Computed values

trigonal tantalum tungsten titanium carbide Ta3WTi2C6 (P-3m1, no. 164) by r2SCAN+rVV10 → density of states within about 0.4 eV of the Fermi level 0.313 states/eV per atom
Lu4AuCu2Ga (R-3m) by GGA-PBEsol → formation energy -0.49 eV/atom
cubic intermetallic PtCu (Pm-3m, no. 221) by r²SCAN → density 16.01 g/cm³, mean distance to the nearest neighbour 2.593 Å, lattice constant a 2.994 Å, mean distance from the Pt site to its 8 nearest neighbours 2.593 Å; vs measured: PtCu (hongshiite, R-3m): density 15.75 g/cm³
orthorhombic intermetallic Zr4Ti2WBi (Amm2, no. 38) by vdW-DF → density of states within about 0.2 eV of the Fermi level 0.886 states/eV per atom
VCuCd2 (P4/mmm) by LDA → density of states within about 0.4 eV of the Fermi level 0.784 states/eV per atom, largest spin moment on one atom 1.755 μB
orthorhombic intermetallic Nb2FeIr3 (Cmmm, no. 65) by PET-OMat-S (machine-learned potential) → formation energy -0.45 eV/atom
tetragonal thorium selenide ThSe2 (P4/nmm, no. 129) by r²SCAN → theoretical band gap 0.76 eV
tetragonal YNbO4 (I41/a, no. 88), biaxially strained by -1% in the (001) plane by HSE → onset of strong absorption (10 per μm) 5.902 eV, reflectance at 589 nm 12.76 %, refractive index at 589 nm 2.111, extinction coefficient at 589 nm 0.000, refractive index at 193 nm 3.002, extinction coefficient at 193 nm 0.766
RuAsSe (P21), +3% biaxial strain in the (001) plane by r²SCAN → volume 18.6 Å³/atom
TiCoRhSi (Cmmm), at 2.5 GPa by r²SCAN → volume 12.5 Å³/atom
trigonal intermetallic Ti2Nb2Cu3 (P3m1, no. 156) by HSE → density of states within about 0.2 eV of the Fermi level 0.831 states/eV per atom
tetragonal intermetallic MnPt3Ni4 (P4/mmm, no. 123), biaxially strained by +0.5% in the (001) plane by LDA (remark: not the ground state; doubtful) → magnetocrystalline anisotropy (positive for an easy axis) 0.149 meV/atom, magnetocrystalline anisotropy per volume (positive for an easy axis) 1.979 MJ/m³, orbital moment of the most magnetic element 0.010 μB, energy relative to the unstrained cell 5.020 meV/atom, mean in-plane stress, positive in tension 0.612 GPa
Sb2S3, 2D form, using the Sb2Se3 cell parameters by r²SCAN → theoretical band gap 1.22 eV
trigonal copper oxide CuO (P3221, no. 154) by rev-vdW-DF2 → density 6.952 g/cm³, mean distance to the nearest neighbour 1.974 Å, lattice constant a 2.993 Å, lattice constant c 7.348 Å, mean distance from the Cu site to its 2 nearest neighbours 1.974 Å; vs measured: CuO (monoclinic, C2/c): density 6.4 g/cm³ (298 K)
RuPtPdNi5 (P4/mmm) by GGA-PBEsol → volume 11.9 Å³/atom
orthorhombic hafnium palladium platinum germanide Hf2PdPtGe2 (Pmc21, no. 26) by MACE-MPA-0 (machine-learned potential) → volume 17.0 Å³/atom
tetragonal iridium silicide Ir3Si (I4/mcm, no. 140), biaxially strained by +3% in the (001) plane by MS1 → volume 13.9 Å³/atom
orthorhombic lutetium zirconium arsenide Lu3ZrAs4 (Cmmm, no. 65), using the Y3ZrAs4 cell parameters by PET-OMat-S (machine-learned potential) → bulk modulus 74 GPa
Ca2Pd3AgGa4 (P-4m2), -1% biaxial strain in the (001) plane by GGA-PBEsol → density of states within about 0.2 eV of the Fermi level 0.475 states/eV per atom, mean in-plane stress, positive in tension -0.790 GPa
1T-SnSe2 (P-3m1) by GGA-PBEsol → formation energy -0.36 eV/atom; vs measured: formation enthalpy -120 kJ/mol (298 K, thermochemical tables)
tetragonal SrCu2SiS4 (P-42c, no. 112), under 1.5 GPa by mBEEF → theoretical band gap 1.31 eV; vs measured: SrCu2SiS4 (P3121) at ambient pressure: band gap 3.04 eV (powder, 295 K, diffuse reflectance)
triclinic SnSbF5 (P1, no. 1) by HSEsol → theoretical band gap 4.82 eV
orthorhombic intermetallic Zr3Ni3Al2Ga (Amm2, no. 38), using the Zr3Pt3Al2Ga cell parameters by PBEsol+DMFT → largest lasting moment of a d shell in the paramagnet 0.073 μB, largest instantaneous moment of a d shell 1.057 μB, mass enhancement of the quasiparticles 1.113
cubic intermetallic Ta3Hg (Pm-3n, no. 223) by LDA → volume 17.5 Å³/atom